Computed values

Within r2SCAN+U, Rb2UI4Br2 [No. 12] is found to have a volume of 43.3 Å³ per atom.
FePt2Sn4 [R-3m] was studied in DFT-r2SCAN, where its volume equals 21.0 Å³ per atom.
Ti3WAl [No. 12] was studied in DFT-r2SCAN, where its volume equals 16.4 Å³ per atom.
Within DFT-r2SCAN, La8NiRuRh2 [No. 10] is found to have a volume of 32.6 Å³ per atom.
Within r2SCAN+rVV10, BaZrSe3 [No. 221] is found to have a volume of 28.7 Å³ per atom.
Within DFT-r2SCAN, Ni2Pt4Cu5 [No. 10] is found to have a volume of 13.1 Å³ per atom.
Within DFT-r2SCAN, Cu4GeP10 [No. 160] is found to have a volume of 18.0 Å³ per atom.
Y4Pt [No. 87] was studied in DFT-r2SCAN, where its volume equals 28.6 Å³ per atom.
MgMoO4 [No. 13] was studied in DFT-r2SCAN, where its volume equals 12.2 Å³ per atom. Experimentally, MgMoO4 (C2/m) has a volume of 13.23 Å³/atom (293 K, diffraction).
SrIn2Sn2 [No. 139] was studied in DFT-r2SCAN, where its volume equals 30.8 Å³ per atom.
CsEu(BH4)3 [No. 18] was studied in DFT-r2SCAN, where its volume equals 11.3 Å³ per atom.
Within DFT-r2SCAN, NaLiPdSe2 [Cmc21] is found to have a volume of 20.4 Å³ per atom.
PmAg2PuO6 [No. 148] was studied in DFT-r2SCAN, where its volume equals 14.4 Å³ per atom.
RbKEu2As2 [No. 99] was studied in r2SCAN+rVV10, where its volume equals 36.0 Å³ per atom.
UFe2Zn20 [No. 227] was studied in DFT-r2SCAN, where its volume equals 14.8 Å³ per atom.
Within r2SCAN+rVV10, ordered InSb0.5P0.5 [No. 115] is found to have a volume of 29.8 Å³ per atom.
Cu3ZnFe4O12 [No. 204] was studied in r2SCAN+U, where its volume equals 9.8 Å³ per atom.
La2Ag3AuGa4 [No. 115] was studied in DFT-r2SCAN, where its volume equals 21.1 Å³ per atom.
Mg2TeS4 [No. 43] was studied in DFT-r2SCAN, where its volume equals 21.6 Å³ per atom.
Within DFT-r2SCAN, La2Pt7Ga12 [No. 174] is found to have a volume of 17.4 Å³ per atom.
Pu2Zn17 [R-3m] was studied in DFT-r2SCAN, where its volume equals 15.7 Å³ per atom.
Within DFT-r2SCAN, Zr4N3 [No. 139] is found to have a volume of 13.8 Å³ per atom.
Within DFT-r2SCAN, La6PtIn3 [No. 58] is found to have a volume of 31.9 Å³ per atom.
Within r2SCAN+U, Bi2CoO6 [No. 58] is found to have a volume of 13.4 Å³ per atom.